r²SCAN+D3(BJ) gives tantalum chromium sulfide (TaCr2S6) (#162) a volume per atom of 18.6 Å^3/atom. r2SCAN predicts that magnesium yttrium rhodium silicide (MgYRh2Si2) (#12) has a volume per atom of 16.8 Å^3/atom. PET-OMat-S (machine-learned potential) gives zirconium nickel silicide (ZrNi2Si2) (#69) a volume per atom of 13.8 Å^3/atom. In experiments on ZrNi2Si2 (I4/mmm), the volume is 13.61 Å³/atom (diffraction). r2SCAN predicts that Zr2FePd (P4/mmm) has a volume per atom of 17.6 Å^3/atom. r²SCAN+SOC predicts that YCu2Ga2 (P4/nmm) has a volume per atom of 16.8 Å^3/atom. r2SCAN gives intermetallic Co4Pd (#164) a volume per atom of 11.7 Å^3/atom. r2SCAN predicts that CsNaPH (P3m1) has a volume per atom of 27.6 Å^3/atom. HSE06 predicts that yttrium silver titanium sulfide (YAgTiS4) (#74) has a volume per atom of 22.1 Å^3/atom. PBEsol predicts that intermetallic Au4Ag2Li3 (#12) has a volume per atom of 15.8 Å^3/atom. LDA gives copper indium aluminum telluride (Cu2InAlTe4) (#121) a volume per atom of 27.5 Å^3/atom. r2SCAN gives La2Ti2O7 (C2/m) a volume per atom of 16.5 Å^3/atom. When La2Ti2O7 (P21) is measured, the volume is 12.65 Å³/atom (diffraction). PET-OMat-S (machine-learned potential) gives intermetallic Ag3Rh3Co6Al4 (#8) a volume per atom of 13.5 Å^3/atom. r2SCAN predicts that cesium zinc indium phosphide (CsZnInP2) (#12) has a volume per atom of 28.5 Å^3/atom. r2SCAN predicts that AlGa5P2As4 (#12) has a volume per atom of 18.1 Å^3/atom. PET-OMat-S (machine-learned potential) gives intermetallic MnAu2Ga (#225) a volume per atom of 16.6 Å^3/atom. r2SCAN gives BaTiO3 (C2/c) a volume per atom of 17.8 Å^3/atom. As measured, BaTiO3 (R3m) has a volume of 12.83 Å³/atom (diffraction).